First-principles data

r2SCAN gives V2AlFe5 [C222] (remark: doubtful) a mean bond length at the Fe site for 12-fold coordination of 2.610 Å.
PBEsol gives the (110) surface of HfFeRhAl [F-43m] (t_film = 4.3 Å) a theoretical bandgap of 0.0 eV.
HSE03 gives the (11-20) surface of ZrPdAg [P63/mmc] (7.1 Å film) a theoretical bandgap of 0.0 eV.
r2SCAN gives Cd at the Sc position (site 2 of 3) in B-type scandia (1 out of 18) a theoretical maximum bandgap in the neighbourhood of the Fermi energy of 3.845 eV and a theoretical E_LUMO − E_HOMO of 0.000 eV. In experiments on undoped Sc2O3 (Ia-3), the optical gap is 5.65 eV (polycrystal, Tauc analysis of the UV absorption edge).
r2SCAN gives the (010) surface of In3Al2P5 [C2/m] (7.5 Å film) a surface energy per unit area of 0.7 J/m^2.
mTASK predicts that the (100) surface of Na4TlI5 [Immm] (t_film = 9.1 Å) has an E_vac − E_CBM of 0.5 eV.
r2SCAN+D3(BJ) predicts that a neutral Ga-on-Te antisite in a sheet of Ga2TeSe (32-atom cell) (remark: doubtful) has an E_vac − E_VBM of 5.0 eV.
r2SCAN predicts that Mn at the Pd position in HfPdCuIn [F-43m] (1 out of 8) has an energy of substitution of 1.8 eV.
r2SCAN predicts that Cr at the vanadium position in CaV2O6 (calcium metavanadate) [C2/m] (x_Cr = 25%) has a net spin magnetisation per cell of 1 μ_B and a largest local spin magnetic moment μ_spin of 0.824 μ_B.
r2SCAN gives the (10-10) surface of LiYbCu2P2 [P-3m1] (t_film = 10.2 Å) an avg. NN distance rNN of 2.380 Å, a film thickness t from the outermost nuclear positions of 9.110 Å and a shortest interatomic distance d_min of 2.190 Å.
r2SCAN predicts that the (11-20) surface of Ti3Cu4Al2 [P-3m1] (t_film = 4.2 Å) has a surface energy per unit area of 1.8 J/m^2.
HSE06 predicts that a neutral Mo-on-Te antisite (site 2 of 4) in MoTe2 [P-6m2] (48-atom cell) (remark: doubtful) has a net spin magnetisation per cell of 0.500 μ_B and a largest local spin magnetic moment μ_spin of 0.618 μ_B.
PBEsol gives ZrNiGe [P4/nmm] a cell parameter a of 3.807 Å, a lattice parameter c of 6.391 Å, a calculated density of 7.977 g/cm^3, an avg. NN distance rNN of 2.541 Å and a mean bond length at the Ni site for 12-fold coordination of 2.648 Å.
HISS+SOC gives the (11-20) surface of MgCd2SSe2 [P3m1] (3.9 Å film) an E_vac − E_CBM of 3.5 eV.
PBEsol predicts that the (010) surface of Ba3Ag4Sn2 [C2/m] (t_film = 7.2 Å) has an avg. NN distance rNN of 2.974 Å, a film thickness t from the outermost nuclear positions of 5.035 Å and a shortest interatomic distance d_min of 2.723 Å.
r2SCAN+D3(BJ) gives a neutral missing Mg atom in MgSnO2 [Aem2] (relative to the pure elements, supercell of 32 atoms) an E_form of 4.7 eV.
HSE06 gives S at the O position in Ba2OsBiO6 [R-3] (1 out of 18) (remark: not the ground state) a cell parameter a of 6.079 Å, a lattice parameter c of 14.88 Å, an average distance from the dopant site to its nearest neighbor of 2.354 Å and a change in cell volume per atom of 3.489 %.
r2SCAN predicts that P substituting for Te (next to 6 Ca) in SrCa2Te3 [P-3m1] (8.33% P) (remark: doubtful: differences from other cells or methods may come from unequal k-meshes, smearings or other settings) has a largest local spin magnetic moment μ_spin of 0.608 μ_B.
r2SCAN gives the (11-20) surface of Pb2SnSeTe2 [P3m1] (t_film = 11.1 Å) a surface energy per unit area of 0.3 J/m^2.
PET-OMat-S (machine-learned potential) predicts that Ag2SnTe3 [Fdd2] has a bulk elastic modulus of 35 GPa.
PET-OMat-S (machine-learned potential) gives CrB (chromium monoboride) [Cmcm] a volume of 8 Å3/atom. Measurements on CrB (Cmcm) find a volume of 8.50 Å³/atom (diffraction).
PET-MAD-S 1.6 (machine-learned potential) predicts that V2Ga3 [P-1] has a volume of 14 Å3/atom.
PET-OMat-S (machine-learned potential) gives Ag at the Ge position in D03 Fe3Ge (1 out of 8) an energy of substitution of 2.2 eV.
r2SCAN+D3(BJ)-ATM gives In3Al3P2As4 [C222] a ΔEf of -0.5 eV per atom.
PBEsol gives Ti2GaSn3 [Pm] a theoretical bandgap of 0.0 eV.
WC predicts that Cu at the Ni position (3-fold site) in Ti4NbNi3Ge4 [Pm] (1 out of 6) has a near-Fermi-level density of states (DOS, window half-width ≈ 0.4 eV) of 0.690 states/eV per atom.
LDA gives an atomically thin sheet of Pb5SnSe6 [Amm2] (number of layers: 1) (remark: doubtful) an E_vac − E_CBM of 3.4 eV.
MACE-MPA-0 (machine-learned potential) predicts that SbInO3 [R3c] has a ΔEf of -1.5 eV per atom.
vdW-DF-cx gives the (100) surface of Fe2TlS2 [I4/mmm] (t_film = 7.3 Å) a near-Fermi-level density of states (DOS, window half-width ≈ 0.2 eV) of 0.621 states/eV per atom.
PBEsol+DMFT predicts that the (001) surface of Ni4Al [Imma] (t_film = 5.9 Å) has a max. long-lived d moment (PM state) of 0.360 μ_B, a maximum equal-time d-shell moment of 1.014 μ_B and a mass enhancement m*/m of 2.180.
PBEsol gives a neutral Ru vacancy in MgRu2Sn2 [P4/mbm] (30-atom cell, from the pure elements) an E_form of 0.2 eV.
r2SCAN predicts that Sb substituting for Ge in GeSi2 [P63/mmc] (1 in 12) has a cell parameter a of 3.898 Å, a lattice parameter c of 19.32 Å, a mean dopant–neighbour distance over the 4 closest atoms of 2.597 Å and a change in cell volume per atom of 1.292 %.